First-principles data

r2SCAN run on 1T-zirconium disulfide, (0001) facet finished: IP = 6.79 eV [measured: ZrS2 (P-3m1): ionisation energy 6.9 eV (single crystal, (001) face, photoemission threshold)]
r²SCAN+rVV10 run on orthorhombic CdBeS2 in Pna2_1 finished: bulk modulus B_0 = 79 GPa
r2SCAN run on orthorhombic Sc2Si in Pnma finished: mass density = 3.33 g/cm³, E_hull (compound itself excluded from the hull) = 67 meV/atom, crystal binding energy relative to isolated atoms = 4.89 eV/atom, total DOS at the Fermi energy = 0.39 per eV per atom
r²SCANh run on trigonal LaSmO3 in P-3m1 finished: mass density = 7.23 g/cm³
r²SCAN+rVV10 run on CdZn3Ga4Sb4Te4 in Pm finished: calculated E_g (direct) = 0.81 eV
r2SCAN run on orthorhombic Al4SiC4 in Pnma finished: net magnetization = 0.00 μ_B/atom
PBEsol run on hexagonal Ni2TaSi in P6_3/mmc, (11-22) facet, ISPIN = 1 finished: work function φ = 4.66 eV
r2SCAN run on rhombohedral Bi6IrO12 in R-3, neutral oxygen monovacancy finished: change in net magnetic moment per vacancy = 2 μB